Computed values

Q: What does PBEsol give for Ni8GeSi7 (space group Pm) (-2% biaxial strain in the (100) plane)?
A: The a-axis length is 5.680 Å, the cell length b is 3.263 Å, the c is 10.14 Å, the ρ is 6.529 g cm⁻³, the mean nearest-neighbor separation is 2.259 Å and the distance from germanium to the closest atom in its first coordination shell is 2.306 Å.

Q: What does PBEsol give for SnCdCu2Te4 (space group I-42m) (ε_biax = +2.4% in the (001) plane)?
A: The a-axis length is 6.339 Å, the c is 11.87 Å, the ρ is 6.048 g cm⁻³, the mean nearest-neighbor separation is 2.633 Å, the distance from cadmium to the closest atom in its first coordination shell is 2.826 Å and the maximum first-shell bond length around cadmium is 2.826 Å.
Experimentally, unstrained SnCdCu2Te4 (tetragonal, I-42m) has a = 6.198, c = 12.256 Å and a density of 6.1318 g/cm³ (calculated from lattice parameters, X-ray diffraction).

Q: What does PBE+D3(BJ) give for BiSbTe3 (space group R3m)?
A: The a-axis length is 4.330 Å, the c is 30.00 Å, the ρ is 7.298 g cm⁻³, the mean nearest-neighbor separation is 3.063 Å, the distance from tellurium to the closest atom in its first coordination shell is 3.012 Å and the maximum first-shell bond length around tellurium is 3.231 Å.

Task: estimate the PBEsol result for CsO3Br (space group R3m).
Answer: a-axis length 6.427 Å, c 8.241 Å, ρ 4.407 g cm⁻³ and mean nearest-neighbor separation 1.987 Å
Experimentally, it has a = 6.506, c = 8.23 Å (298 K, X-ray powder diffraction).

Q: What does r²SCAN give for SnGePb6 (space group P-42m) (ε_biax = +1.5% in the (001) plane)?
A: The a-axis length is 6.827 Å, the c is 6.683 Å, the ρ is 7.647 g cm⁻³, the mean nearest-neighbor separation is 2.873 Å, the distance from lead to the closest atom in its first coordination shell is 2.809 Å and the maximum first-shell bond length around lead is 2.995 Å.

Task: estimate the PBE result for Li3NaH4 (space group Pmmm) (ε_biax = -0.75% in the (100) plane).
Answer: a-axis length 2.983 Å, cell length b 4.240 Å, c 6.006 Å, ρ 1.046 g cm⁻³, mean nearest-neighbor separation 2.045 Å and distance from lithium to the closest atom in its first coordination shell 1.993 Å

Task: estimate the PBE result for Ni6CoMn (space group P4/mmm).
Answer: a-axis length 3.545 Å, c 7.120 Å, ρ 8.650 g cm⁻³, mean nearest-neighbor separation 2.488 Å, distance from nickel to the closest atom in its first coordination shell 2.482 Å and maximum first-shell bond length around nickel 2.542 Å

Q: What does LDA give for CuCeCaO4 (space group Aem2)?
A: The a-axis length is 5.450 Å, the cell length b is 5.088 Å, the c is 12.02 Å, the ρ is 6.136 g cm⁻³ and the mean nearest-neighbor separation is 2.029 Å.

Q: What does r²SCAN give for Sn2TiZrS8 (space group C2/m)?
A: The a-axis length is 12.50 Å, the cell length b is 7.334 Å, the c is 7.185 Å, the ρ is 3.820 g cm⁻³, the mean nearest-neighbor separation is 2.500 Å and the lattice angle β of the conventional cell is 123.3 °.

Task: estimate the r²SCAN+D3(BJ) result for PtTaS4 (space group P2/m) (at 0.5 gigapascals).
Answer: a-axis length 5.599 Å, cell length b 3.504 Å, c 5.991 Å, ρ 7.124 g cm⁻³, mean nearest-neighbor separation 2.420 Å and distance from tantalum to the closest atom in its first coordination shell 2.429 Å

Task: estimate the PBE result for Al7Ni5Sc (space group Imm2).
Answer: a-axis length 4.961 Å, cell length b 8.552 Å and c 8.380 Å

Q: What does PBE+U give for Mn4Au3AgO12 (space group Im-3)?
A: The a-axis length is 7.645 Å.

Task: estimate the PBE result for Ta6Ni16Si7 (space group Fm-3m).
Answer: a-axis length 11.23 Å
Experimentally, it has a = 11.217 Å (powder X-ray diffraction).

Q: What does PBEsol give for Ni3Ba2ScO7 (space group Pmmm) (at 8 gigapascals)?
A: The a-axis length is 3.701 Å, the cell length b is 3.696 Å, the c is 11.03 Å, the ρ is 6.687 g cm⁻³, the mean nearest-neighbor separation is 2.017 Å and the mean distance between the Ni site and its first-shell neighbors is 1.896 Å.

Task: estimate the PBEsol result for Nb2ZrHfSi4 (space group Pmmm) (at 6 gigapascals).
Answer: a-axis length 3.662 Å, cell length b 4.552 Å, c 7.529 Å, ρ 7.514 g cm⁻³, mean nearest-neighbor separation 2.605 Å and distance from silicon to the closest atom in its first coordination shell 2.582 Å

Q: What does r²SCAN give for InSe (space group I4/mcm) (-1% uniaxial strain along [001])?
A: The a-axis length is 8.172 Å, the c is 6.754 Å, the ρ is 5.707 g cm⁻³, the mean nearest-neighbor separation is 2.807 Å, the distance from indium to the closest atom in its first coordination shell is 2.617 Å and the maximum first-shell bond length around indium is 3.463 Å.
Measurements on unstrained InSe (phase not stated) find a density of 5.55 g/cm³.

Task: estimate the r²SCAN result for hcp magnesium metal (space group P6_3/mmc) (at 8 gigapascals).
Answer: a-axis length 3.020 Å, c 4.894 Å, ρ 2.088 g cm⁻³, mean nearest-neighbor separation 3.005 Å, distance from magnesium to the closest atom in its first coordination shell 3.005 Å and maximum first-shell bond length around magnesium 3.020 Å
When Mg (P63/mmc) at ambient pressure is measured, a = 3.209, c = 5.21 Å (298 K) and the density is 1.74 g/cm³ (cast).

Task: estimate the PBE+D3(BJ) result for Cd2AsI (space group P3m1).
Answer: a-axis length 4.498 Å, c 7.570 Å, ρ 5.342 g cm⁻³ and mean nearest-neighbor separation 2.680 Å

Task: estimate the PBEsol result for Mn2SSe (space group P-6m2).
Answer: a-axis length 3.514 Å, c 5.944 Å, ρ 5.771 g cm⁻³, mean nearest-neighbor separation 2.487 Å, distance from selenium to the closest atom in its first coordination shell 2.574 Å and maximum first-shell bond length around selenium 2.574 Å

Q: What does r²SCAN give for TiWO4 (space group Pmn2_1) (ε_biax = -1% in the (001) plane)?
A: The a-axis length is 2.827 Å, the cell length b is 9.454 Å, the c is 4.837 Å, the ρ is 7.598 g cm⁻³, the mean nearest-neighbor separation is 1.939 Å and the distance from titanium to the closest atom in its first coordination shell is 1.891 Å.

Q: What does r²SCAN give for CuInSn2O6 (space group Amm2)?
A: The a-axis length is 7.962 Å, the cell length b is 5.640 Å, the c is 5.974 Å, the ρ is 6.336 g cm⁻³ and the mean nearest-neighbor separation is 2.019 Å.

Q: What does PBEsol give for ZrHfSe4 (space group R-3m) (ε_biax = +1% in the (0001) plane)?
A: The a-axis length is 5.004 Å, the c is 17.74 Å, the ρ is 7.584 g cm⁻³, the mean nearest-neighbor separation is 2.656 Å, the distance from hafnium to the closest atom in its first coordination shell is 2.637 Å and the maximum first-shell bond length around hafnium is 2.903 Å.

Q: What does PBE+U give for Pd3GdP (space group P4/nmm)?
A: The a-axis length is 5.712 Å and the c is 5.489 Å.

Q: What does PBEsol give for ScIn2AlO6 (space group R3) (-2.4% biaxial strain in the (0001) plane)?
A: The a-axis length is 5.149 Å, the c is 14.37 Å, the ρ is 6.001 g cm⁻³, the mean nearest-neighbor separation is 1.968 Å, the distance from indium to the closest atom in its first coordination shell is 2.081 Å and the maximum first-shell bond length around indium is 2.258 Å.

Q: What does r²SCAN give for ZrTiGe2 (space group Cmmm) (at 5 gigapascals)?
A: The a-axis length is 3.806 Å, the cell length b is 4.781 Å, the c is 7.463 Å, the ρ is 6.955 g cm⁻³ and the mean nearest-neighbor separation is 2.629 Å.

Task: estimate the PBE+D3(BJ) result for WSSe (space group P-6m2).
Answer: a-axis length 3.214 Å, c 12.47 Å, ρ 8.780 g cm⁻³, mean nearest-neighbor separation 2.473 Å, distance from sulfur to the closest atom in its first coordination shell 2.421 Å and maximum first-shell bond length around sulfur 2.421 Å

Q: What does r²SCAN give for Ga2PAs (space group P3m1)?
A: The a-axis length is 3.930 Å, the c is 19.25 Å, the ρ is 4.748 g cm⁻³, the mean nearest-neighbor separation is 2.386 Å, the distance from gallium to the closest atom in its first coordination shell is 2.357 Å and the maximum first-shell bond length around gallium is 2.451 Å.

Task: estimate the PBEsol result for lead zirconate titanate 50/50 (space group R3m).
Answer: a-axis length 5.707 Å, c 14.17 Å, ρ 8.097 g cm⁻³, mean nearest-neighbor separation 2.057 Å, distance from lead to the closest atom in its first coordination shell 2.459 Å and maximum first-shell bond length around lead 2.489 Å

Q: What does PBEsol give for Ni6PtMn (space group P4/mmm) (ε_[110] = +2%, uniaxial)?
A: The a-axis length is 3.591 Å, the c is 7.026 Å, the ρ is 11.04 g cm⁻³, the mean nearest-neighbor separation is 2.484 Å, the distance from nickel to the closest atom in its first coordination shell is 2.474 Å and the maximum first-shell bond length around nickel is 2.563 Å.

Task: estimate the PBE result for Si2CGe (space group P63mc).
Answer: a-axis length 3.481 Å, c 11.91 Å, ρ 3.741 g cm⁻³ and mean nearest-neighbor separation 2.056 Å

Q: What does PBE give for Pd7Co2Nb2Zr (space group Pmmn)?
A: The a-axis length is 5.597 Å, the cell length b is 13.51 Å and the c is 4.839 Å.

Task: estimate the rev-vdW-DF2 result for ZnSnO2 (space group Pmma).
Answer: a-axis length 5.526 Å, cell length b 5.541 Å, c 4.736 Å, ρ 4.949 g cm⁻³ and mean nearest-neighbor separation 2.072 Å